Comparing methods with experiment: lattice constant a

Heusler TiFe2Sn (Fm-3m): calculated: GGA-PBE 6.035 Å; r²SCAN 5.995 Å; GGA-PBEsol 5.96 Å; LDA 5.903 Å; HSE 5.96 Å | measured: 6.063 Å (powder, 295 K)
Mg3Pb3P2TeO14 (P321): calculated: r²SCAN 8.424 Å; HSE 8.458 Å | measured: 8.401 Å (trigonal, polycrystal); 8.407 Å (trigonal, X-ray diffraction)
Y7FeI12 (R-3): calculated: r²SCAN 15.58 Å | measured: 15.351 Å (single crystal, single-crystal X-ray diffraction)
SrBi2O6 (P-31m): calculated: HSEsol 5.503 Å; PBE0 5.54 Å; vdW-DF2 5.778 Å; GGA-PBE 5.638 Å; LDA 5.531 Å; GGA-PBEsol 5.576 Å; r2SCANh 5.544 Å; HSE 5.541 Å | measured: 5.541 Å (diffraction)
Rb2AgInF6 (Fm-3m): calculated: r²SCAN 8.919 Å; HSE 9.014 Å; GGA-PBEsol 8.899 Å | measured: 8.897 Å (cubic elpasolite)
τ-Ti3Co20B6: calculated: GGA-PBE 10.48 Å | measured: 10.542 Å (Cr23C6 type (tau)); 10.526 Å (298 K)
CsHS (I4/m): calculated: HSE 8.366 Å; r²SCAN 8.29 Å | measured: 8.202 Å (powder diffraction)
K2NiF4-type Ba2RuO4 (I4/mmm): calculated: GGA-PBE 4.015 Å; GGA-PBEsol 3.932 Å | measured: 3.99 Å (powder, X-ray diffraction)
gamma-ZrH (P42/mmc): calculated: r²SCAN 3.253 Å; GGA-PBEsol 3.188 Å; GGA-PBE 3.229 Å | measured: 3.243 Å (diffraction)
LuAuSn (F-43m): calculated: GGA-PBE 6.658 Å; GGA-PBEsol 6.558 Å; r²SCAN 6.61 Å | measured: 6.565 Å (MgAgAs type); 6.563 Å (MgAgAs type, X-ray powder diffraction)
Pr2O2Te (I4/mmm): calculated: GGA-PBEsol 3.962 Å | measured: 4.054 Å (powder X-ray diffraction); 4.06 Å
vacancy-ordered double perovskite Cs2TeCl6 (Fm-3m): calculated: GGA-PBEsol 10.43 Å; r²SCAN 10.55 Å; GGA-PBE 10.77 Å; HSE 10.73 Å | measured: 10.47 Å (K2PtCl6 type (J1_1)); 10.45 Å (J1_1 (K2PtCl6 type)); 10.445 Å
BaOsF6 (R-3): calculated: GGA-PBEsol 7.428 Å; r²SCAN 7.443 Å | measured: 7.329 Å (single crystal, 100 K, single-crystal X-ray diffraction)
L21 Ni2TaAl: calculated: GGA-PBEsol 5.92 Å; PBE0 5.933 Å; vdW-DF3-opt2 5.948 Å; r2SCAN0 5.903 Å; r²SCAN 5.935 Å; GGA-PBE 5.986 Å; BLYP 6.054 Å; vdW-DF-cx 5.931 Å | measured: 5.949 Å (Cu2MnAl type); 5.96 Å
cubic Ba2BiSbO6: calculated: GGA-PBE 8.674 Å; r²SCAN 8.581 Å | measured: 8.579 Å (diffraction)
skutterudite YRu4P12: calculated: r²SCAN 8.045 Å | measured: 8.029 Å (powder X-ray diffraction); 8.03 Å (filled skutterudite)